First-principles data

- orthorhombic Pd10Au2InBi3 (Pmmm): PET-OMAD-S (machine-learned potential) S-wave velocity of the polycrystalline material 1.641 km s⁻¹, Debye temperature ΘD from the average sound velocity 214.8 K
- tetragonal Hf2NiAg3 (P4mm): DFT-r2SCAN (remark: doubtful: a missing or small moment may come from starting with too little spin, or none) maximum local spin moment 0.000 μ_B
- post-perovskite magnesium metasilicate, Nb_Si, 1 in 12: MGGAC total magnetic moment per cell 1.005 μ_B, maximum local spin moment 0.739 μ_B
- tetragonal Nb2CrMn (P4/mmm), neutral V_Mn, 32-atom cell: DFT-PBEsol density of electronic states g(E) within roughly 0.4 eV on either side of the Fermi level 0.826 states/eV per atom
- triclinic W4STe7 (P1), Mo_W (site 1 of 4), 1 in 8: DFT (LDA) (remark: doubtful: it includes the strain energy of another functional's geometry) energy of substitution -0.54 eV
- YPd3Se4 (Pm-3n), neutral Pd vacancy, 32-atom cell, from the pure elements: DFT-HSE06 (remark: doubtful: it includes the strain energy of another functional's geometry) energy of formation 0.62 eV
- trigonal TaW2N3 (P3m1), neutral V_W (site 3 of 4), 48-atom cell, from the pure elements: DFT-r2SCAN energy of formation 0.53 eV
- monoclinic AcMnOTe2 (C2/m), neutral Ar_i, 30-atom cell, from the pure elements: r2SCAN+rVV10 (remark: not the ground state; doubtful: it includes the strain energy of another functional's geometry) energy of formation 4.24 eV
- rhombohedral La2RhSe (R-3m): OFR2 (remark: doubtful: it includes the strain energy of another functional's geometry) formation enthalpy -1.38 eV per atom
- orthorhombic Cu2GeS3 (copper germanium sulphide) (Fdd2): GW (G₀W₀@r2SCAN) computed largest spacing between adjacent energy levels near the Fermi level 0.548 eV, computed highest occupied to lowest unoccupied eigenvalue gap 0.548 eV; vs expt.: Cu2GeS3 (Cc): band gap 1.59 eV (exciton photoluminescence)
- tetragonal Cs2RhF4Cl2 (I4/mmm), neutral V_Cl, 36-atom cell, from the pure elements: r2SCAN+D3(BJ) energy of formation 1.79 eV
- monoclinic InGaB3Sb5 (Cm): DFT-HSE06 computed bandgap energy 0.00 eV